Calculated properties

hybrid DFT (HSE06) gives NaSn6Ge24MoTe32 (space group P1, #1) a calculated band gap of 0.3 eV.

DFT (r2SCAN) gives PdPt3Sn4 (space group P-3m1) a volume of 20 Å³ per atom.

r2SCAN+rVV10 predicts that wolframite-type MoMgO4 (space group P2/c, #13) has a shear modulus of 38 GPa and a Young's modulus of 104 GPa.

r2SCAN+U gives the (001) surface of MnMg9O10 (space group Cmmm, #65) a surface energy of 1.0 J/m².

DFT (r2SCAN) predicts that SrTi3SiN2 (space group P4/nmm) has a net moment of 0.0 μB per atom.

DFT (r2SCAN) gives Zr5RbON5 (space group P21/m, #11) a bulk modulus of 178 GPa.

PBEsol against the same mixture relaxed again gives Ti2TaMo3Ru (space group Pnma) (compare: mixture) an energy in PBEsol above the mixture of its competing phases of 45 meV per atom.

r2SCAN+rVV10 predicts that GaZnLiAs2 (space group P-4m2, #115) has an energy of formation of -0.5 eV per atom.

r2SCAN+U+rVV10 gives the (2-1-11) surface of Ti2Ge2F15 (space group P3, #143) (remark: perhaps lowered by a distortion) a surface energy of 0.1 J/m².

DFT (r2SCAN) gives Tl4Al2SiTe2S5 (space group P-1) an energy of formation of -0.8 eV per atom.

r2SCAN+rVV10 gives the (001) surface of CdCu2GeTe3Se (space group Cm, #8) a semilocal electron affinity of 4.40 eV and a semilocal ionisation energy of 4.64 eV.

In experiments on SiC (F-43m), the formation enthalpy is -73.1 kJ/mol (give or take 0.033, at 298 K). HSEsol predicts that SiC (space group P63) has an energy of formation of -0.3 eV per atom.

DFT (r2SCAN) gives Ba5Nb6O18 (space group P4/mmm) a volume of 14 Å³ per atom.

r2SCAN+rVV10 predicts that the (001) surface of ThBaSbS (space group P4/nmm, #129) has a surface energy of 0.5 J/m².

r2SCAN+U gives VSiO(PO4)2 (space group P4/ncc) a shear modulus of 48 GPa and a Young's modulus of 99 GPa.

r2SCAN+rVV10 gives ZnOHF (space group Pnma, #62) an energy of formation of -1.8 eV per atom.

DFT (r2SCAN) predicts that Nb13O33 (space group C2, #5) has a largest atomic moment of 0.11 μB, a magnetisation of 0.02 T, a size of the spin polarisation at Fermi level of 61 % and a lead of parallel spins over the best other order of 4 meV per magnetic atom.

hybrid DFT (HSE06) predicts that Pd3BaO7 (space group R-3, #148) has a calculated least direct gap of 2.79 eV.

DFT (r2SCAN) gives Al4MgGeN6 (space group P21, #4) a volume of 11 Å³ per atom.

r2SCAN+D4 predicts that SbTeSe4 (space group P2/m, #10) has a volume of 27 Å³ per atom.

DFT (r2SCAN) gives Nb3Cu4Ag2 (space group I4/mmm) a calculated band gap of 0.0 eV.

DFT (r2SCAN) gives AlGa4BeIr6 (space group C2/m, #12) a volume of 13 Å³ per atom.

hybrid DFT (HSE06) gives GaSr2Na3As2Te2 (space group Ibam, #72) a calculated least direct gap of 1.88 eV and a calculated band gap with spin-orbit coupling of 1.69 eV.

r2SCAN+U predicts that Sc2VO5 (space group P21/m) has a density of 3.69 g/cm³ and an energy above competing phases of 47 meV/atom.